Simulation summary

HSE06@PBE predicts that zinc-blende SiGe (at a pressure of 4 GPa) has a calculated smallest direct gap of 3.278 eV.
DFT-LDA predicts that tetragonal Ba2BiNbO6 [P4/mmm] (at a pressure of 3 GPa) has a density of states within about 0.2 eV of the Fermi level of 0.131 states/eV per atom.
r2SCAN meta-GGA gives orthorhombic Pb2ZrSnO6 [Amm2] (remark: doubtful: it includes the strain energy of another functional's geometry) an energy of formation of -2.23 eV per atom.
r2SCAN+D3(BJ)-ATM predicts that tetragonal CdZnSe2 [P-4m2] has a bulk modulus of 60 GPa.
DFT (PBE) gives HfTiB2 [Pmc21] (remark: doubtful: it includes the strain energy of another functional's geometry) an energy of formation of -0.76 eV per atom.
DFT (PBE) predicts that orthorhombic Ir3Co [Cmmm] ((001) in-plane biaxial strain of +1.5%) has a net moment of 0.00 μB per atom.
r2SCAN meta-GGA predicts that cubic VCoSi [F-43m] has a calculated band gap of 0.82 eV.
GFN1-xTB (tight binding) predicts that trigonal Ti5NbC3N3 [P3m1] ([1-100] axis strained uniaxially by -2%) has an energy relative to the unstrained cell of 4.062 meV/atom and a uniaxial stress, positive in tension of -7.206 GPa.
PET-MAD-S 1.6 (machine-learned potential) predicts that rhombohedral GaB4N5 [R3m] has a bulk modulus of 306 GPa.
DFT (PBEsol) predicts that Bi2Ga2Al2O9 [Pbam] has a lattice constant a of 7.817 Å, a lattice constant b of 8.221 Å, a lattice constant c of 5.774 Å, a density of 6.761 g/cm³ and a mean distance to the nearest neighbour of 1.898 Å.
vdW-DF2 predicts that monoclinic Ga2Al2SnO8 [C2/m] (+2% (001) biaxial strain, out-of-plane dimension fixed) has a calculated band gap of 2.41 eV.
DFT (PBEsol) predicts that Li2InPb [Fm-3m] (remark: doubtful) has a density of states within about 0.2 eV of the Fermi level of 0.369 states/eV per atom and a mean Fermi velocity of 10.88 10⁵ m/s.
DFT (PBE) gives palmierite-type Ba3Nb2O8 [R-3m] a density of 5.173 g/cm³, a mean distance to the nearest neighbour of 2.035 Å, a lattice constant a of 6.136 Å, a lattice constant c of 21.44 Å and a mean distance from the Nb site to its 4 nearest neighbours of 1.850 Å. As measured, it has a = 6.048, c = 21.289 Å (diffraction).
bond-order (force field) predicts that Cd3SeTe2 [C2] (+1.5% biaxial strain in the (001) plane) (remark: doubtful: it relaxed to a cell whose proportions differ from the given one's by over 8%) has an energy relative to the unstrained cell of 1.569 meV/atom and a mean in-plane stress, positive in tension of 0.599 GPa.
MEAM (force field) gives rhombohedral Mn2Fe5 [R-3m] a bulk modulus of 161 GPa.
PBE+D3(BJ) gives WMoS4 [P-6m2] (+2% biaxial strain in the (0001) plane, other dimensions held) an energy relative to the unstrained cell of 12.01 meV/atom and a mean in-plane stress, positive in tension of 5.533 GPa.